Computed values

1. Hf3ZrS7Se in P3m1: PET-OMat-S+D3(BJ) (machine-learned potential) (remark: without LO-TO splitting) ω_max(Γ) 347 1/cm
2. cubic Fe7Mn in Im-3m: PET-OMat-S (machine-learned potential) (remark: without LO-TO splitting) ω_max(Γ) 315 1/cm
3. tetragonal Co2Ta3 in I4/mmm: PBEsol (remark: without LO-TO splitting) ω_max(Γ) 222 1/cm
4. HfNiPb in Pnma: PET-OMat-S (machine-learned potential) (remark: without LO-TO splitting) ω_max(Γ) 196 1/cm
5. orthorhombic IrCe5LaSe2 in Amm2: MACE-MPA-0 (machine-learned potential) (remark: without LO-TO splitting) ω_max(Γ) 128 1/cm
6. tetragonal PbAu5Ge in P4/mmm: MACE-MPA-0 (machine-learned potential) (remark: without LO-TO splitting) ω_max(Γ) 140 1/cm
7. cubic GaZnAgPd in F-43m: PET-OMat-S (machine-learned potential) (remark: without LO-TO splitting) ω_max(Γ) 150 1/cm
8. Y2Mn3OsSi4 in P-4m2: r²SCAN (remark: without LO-TO splitting) ω_max(Γ) 389 1/cm
9. orthorhombic C2H6Br5SeTa in Cmc2_1, P = 2 GPa: rVV10 (remark: without LO-TO splitting) ω_max(Γ) 3103 1/cm
10. monoclinic C4H16Cl4FeN2 in P2_1/c, P = 1.5 GPa: r²SCAN+D3(BJ) (remark: without LO-TO splitting) ω_max(Γ) 3357 1/cm
11. tetragonal ZnBeTe2 in P-4m2, +1.5% biaxial (001) strain at constant perpendicular cell length: PBEsol (remark: without LO-TO splitting) ω_max(Γ) 455 1/cm
12. Ag2CdSnSe2Te2 in C2: PBEsol (remark: without LO-TO splitting) ω_max(Γ) 211 1/cm
13. trigonal NaGeBiTe3 in P3m1: PET-OMat-S (machine-learned potential) (remark: without LO-TO splitting) ω_max(Γ) 156 1/cm
14. tetragonal Os2LaGe2 in I4/mmm: r²SCAN (remark: without LO-TO splitting) ω_max(Γ) 265 1/cm
15. orthorhombic CBrN in Imm2: PET-MAD-S 1.6+D3(BJ) (machine-learned potential) (remark: without LO-TO splitting) ω_max(Γ) 2179 1/cm; vs observed: CBrN (Pmmn): highest zone-centre phonon = 2190 cm⁻¹ (polycrystal, 78 K, Raman)
16. tetragonal Cu2Hf2GeSiSb2 in P-4m2: PBEsol (remark: without LO-TO splitting) ω_max(Γ) 291 1/cm
17. MoFe3B4 in Pm: PET-OMat-S (machine-learned potential) (remark: without LO-TO splitting) ω_max(Γ) 771 1/cm
18. monoclinic In2Ag2STe3 in C2: MACE-MPA-0 (machine-learned potential) (remark: without LO-TO splitting) ω_max(Γ) 267 1/cm
19. tetragonal NdSCl in P4/nmm: r²SCAN (remark: without LO-TO splitting) ω_max(Γ) 300 1/cm
20. rhombohedral InLa3Te6 in R3m: PET-OMAD-S+D3(BJ) (machine-learned potential) (remark: without LO-TO splitting) ω_max(Γ) 168 1/cm
21. cubic ZnPdHf2 in Fm-3m: PET-MAD-S 1.6 (machine-learned potential) (remark: without LO-TO splitting) ω_max(Γ) 158 1/cm
22. trigonal Al2Cr3ZrC2 in P3m1: HSE06 (remark: without LO-TO splitting) ω_max(Γ) 702 1/cm
23. tetragonal GaIn2Zr in I4/mmm: HSE06 (remark: without LO-TO splitting) ω_max(Γ) 194 1/cm
24. cubic MgZn3O in Pm-3m: PBEsol (remark: without LO-TO splitting) ω_max(Γ) 276 1/cm
25. hexagonal WTiAs in P-62m: MACE-MPA-0 (machine-learned potential) (remark: without LO-TO splitting) ω_max(Γ) 279 1/cm
26. tetragonal Tl4O5Te in I4/m: SevenNet-l3i5 (machine-learned potential) (remark: without LO-TO splitting) ω_max(Γ) 625 1/cm
27. GaAl3P3Sb in R3m: GFN1-xTB (tight binding) (remark: without LO-TO splitting) ω_max(Γ) 382 1/cm
28. niccolite (NiAs), biaxially strained by +0.75% in the (0001) plane: LDA (remark: without LO-TO splitting) ω_max(Γ) 302 1/cm
29. tetragonal SnSi7 in I-42m, using the GeSi7 cell parameters: PBEsol (remark: without LO-TO splitting) ω_max(Γ) 535 1/cm
30. tetragonal GeSiO4 in P-42_1m: PBEsol (remark: without LO-TO splitting) ω_max(Γ) 873 1/cm
31. rhombohedral Mn2O3 in R-3: r²SCAN (remark: without LO-TO splitting) ω_max(Γ) 596 1/cm
32. tetragonal SnZrBa2O6 in P4/mmm: PBEsol (remark: without LO-TO splitting) ω_max(Γ) 714 1/cm